Calculated properties

[DFT-PBE] GaAlNSb (P3m1): atomic volume = 19 Å^3/atom
[DFT-PBEsol] betaII-Li3VO4, pressure: 3 GPa: atomic volume = 10 Å^3/atom; vs expt.: Li3VO4 (Pmn21) at ambient pressure: volume = 10.65 Å³/atom (diffraction)
[PET-MAD-S 1.6 (machine-learned potential)] Li6MoO6 (R-3, rhombohedral): atomic volume = 10 Å^3/atom
[vdW-DF-C09] Ga5P3As2 (R3m, rhombohedral): atomic volume = 22 Å^3/atom
[WC] cubic LaTiO3 (Pm-3m), -2.4% biaxial strain in the (001) plane: atomic volume = 12 Å^3/atom; vs expt.: unstrained LaTiO3 (Pm-3m): volume = 12.05 Å³/atom (diffraction)
[DFT-PBE] corundum-type In2O3 (R-3c), -1% biaxial strain in the (0001) plane: atomic volume = 13 Å^3/atom; vs expt.: unstrained In2O3 (R-3c): volume = 12.61 Å³/atom (diffraction)
[WC] RbLaS2 (R-3m, rhombohedral), under biaxial strain of -1% in the (0001) plane: atomic volume = 29 Å^3/atom; vs expt.: unstrained RbLaS2 (R-3m): volume = 30.54 Å³/atom (293 K, diffraction)
[PBE+D3(BJ)] CuC2N2Se2 (P-1, triclinic): atomic volume = 18 Å^3/atom